Computed values

At the PBEsol level, a (001) film of MgCu4P2 (about 9 Å thick (on the ordered crystal's own axes)) shows a density of states within about 0.2 eV of the Fermi level of 0.169 states/eV per atom. In the lab, BiSeBr (Pnma) shows a smallest direct gap of 1.54 eV (film, room-temperature photoluminescence peak). According to HSE12, bismuth selenobromide (P63mc, #186) has a computed smallest direct gap of 2.231 eV. According to LDA, Sb substituting for Mg in MgZnSe2 (I-42d) (1 in 8) has a computed widest gap near the Fermi level of 0.847 eV and a computed gap between filled and empty levels of 0.000 eV. According to HISS, Ba3RaF8 (Pm-3m, #221) has a mean electron mass of 0.50 electron masses. According to r2SCAN, a neutral vacant Hf site (Va_Hf) (next to 6 N) in HfNbCN (P3m1, #156) (32-atom cell, from the pure elements) has a defect formation energy of 3.6 eV. According to r2SCAN, the (100) ordered PtGe0.5Sn0.5 surface (Pmmn, #59) (4.0 Å film) has a computed band gap of 0.0 eV. At the PET-OMat-S (machine-learned potential) level, a 2D form of lead(II) iodide (P3m1, #156) (1 layer) (remark: doubtful: it includes the strain energy of another functional's geometry) shows an energy of formation of -0.8 eV per atom. At the LDA level, a (110) film of BaCd (about 9 Å thick, with Ca for the outermost Ba) shows a density of states within about 0.2 eV of the Fermi level of 0.855 states/eV per atom. According to PBEsol, a Cl dopant on a F site (Cl_F) in CrNiF6 (R-3, #148) (1 in 24) has a net spin moment of the cell of 0.000 μB and a largest spin moment on one atom of 1.786 μB. At the HISS level, the (100) surface of CaAl2Se4 (I422) (7.4 Å film) shows a computed band gap of 4.3 eV. At the HSE06 level, a neutral vacant Zr site (Va_Zr) (next to 2 Ni and 10 Si) in Zr2NiSi3 (Fmmm, #69) (24-atom cell, from the pure elements) (remark: doubtful: it includes the strain energy of another functional's geometry) shows a defect formation energy of 4.2 eV. At the r2SCAN level, an In dopant on a Sc site (In_Sc) in Sc2Zr3N4 (P-3m1, #164) (1 in 8) shows a density of states within about 0.4 eV of the Fermi level of 0.336 states/eV per atom. According to rVV10, a 2D form of ScInTe3 (Cmc21, #36) (1 layer) has an ionization potential of 5.3 eV. At the PBEsol level, CrBO4 (I-4, #82) shows an elastic constant C44 of 22.17 GPa, a largest spin moment on one atom of 0.766 μB, a Poisson's ratio (Hill average) of 0.139, a longitudinal speed of sound in a polycrystal of 4.899 km/s, a transverse speed of sound in a polycrystal of 3.172 km/s and an elastic Debye temperature of 444.3 K. In experiments on undoped Cu3PSe4 (Pmn21), the band gap is 1.4 eV (powder, 295 K, diffuse reflectance). According to TPSSh, a Co dopant on a Cu site (Co_Cu) (site 2 of 2) in copper selenophosphate (Pmn21, #31) (1 in 12) (remark: doubtful: the result may owe much to the strain of another method's geometry) has a computed widest gap near the Fermi level of 0.660 eV and a computed gap between filled and empty levels of 0.660 eV. At the r2SCAN level, neutral antisite Si on the Sn sublattice (Si_Sn) (site 2 of 2) in SnSi5 (P3m1, #156) (36-atom cell, Sn-rich) shows a defect formation energy of -0.8 eV.